DFT results

Q: What does DFT (PBEsol) give for a (1 1 0)-oriented surface of zinc-blende SeZn (d_slab = 10.0 Å)?
A: The calculated lowest direct band-gap energy E_dir is 1.788 eV.
Measurements on bulk SeZn (F-43m) find a band gap of 2.82 eV.

Task: estimate the HSEsol result for a (0001)-oriented surface of ilmenite-type O3TiZn (d_slab = 18.4 Å).
Answer: calculated energy gap 4.8 eV
Measurements on bulk O3TiZn (R-3) find a band gap of 3.06 eV.

Task: estimate the Stillinger-Weber (force field) result for CdZn3SeSTe2 (Cm).
Answer: mean atomic volume 26 A^3/atom

Task: estimate the DFT (PBEsol) result for a neutral lanthanum vacancy (7-fold site) in La2O9SiTi2 (C2/m) (28-atom supercell, referenced to the pure elements).
Answer: defect formation energy 14.1 eV

Task: estimate the r2SCAN meta-GGA result for Ba2O9SnSrZr2 (Cmmm).
Answer: mean atomic volume 14 A^3/atom

Q: What does PBE+D3(BJ) give for a (1 0 0)-oriented surface of Ga3In2P5 (Imm2) (d_slab = 8.0 Å)?
A: The E_vac − E_CBM is 3.9 eV.

Task: estimate the DFT-LDA result for a (1 0 0)-oriented surface of CaN2 (I4/mmm) (d_slab = 8.9 Å).
Answer: WF 2.9 eV

Q: What does r2SCAN meta-GGA give for Se3SnTeW (C2/m)?
A: The calculated energy gap is 0.0 eV.

Task: estimate the r2SCAN meta-GGA result for a neutral boron vacancy (site 1 of 2) in BN (P-6m2) (36 atoms/cell).
Answer: total spin moment m_s of the cell 3 μ_B and maximum atom-resolved spin moment 0.595 μ_B

Q: What does DFT (PBE) give for the (11-20) surface of InAlAsSb (R3m) (4.3 Å film) (remark: doubtful: it includes the strain energy of another functional's geometry)?
A: The specific surface energy is 0.4 J/m2.

Q: What does r2SCAN meta-GGA give for FeMnNi (P3m1)?
A: The DOS within ~0.2 eV of E_F is 1.198 states/eV per atom and the mean magnitude of the group velocity on the Fermi surface is 2.916 10⁵ m/s.

Q: What does DFT (PBE) give for a (1 0 0)-oriented surface of low cristobalite (O2Si) (d_slab = 10.2 Å)?
A: The ionization potential (IP) is 7.1 eV.
Experimentally, O2Si (amorphous) has an ionisation energy of 9.4 eV.